AuAg4Zn4 (110) (I4/mmm), 6.2 Å film | DFT-r2SCAN (remark: doubtful: it includes the strain energy of another functional's geometry) | surface formation energy 1.03 J/m²
ZrSe2 (R-3m), 2D form, 3 layers | rVV10 | VBM depth below vacuum 5.71 eV; vs lab value: ZrSe2 (P-3m1): ionisation energy 6.12 eV (single crystal, (001) face, photoemission)
Ge2Sb4SeTe7 (Pm), neutral Te vacancy (site 6 of 7), 28-atom cell | r2SCAN+rVV10 | mean outward displacement of first-shell atoms from the defect site -0.129 Å | displacement d_max of the most displaced host atom 0.783 Å
WMoTe4 (Cmm2), 2D form, 3 layers | MS1 | electron affinity χ 3.80 eV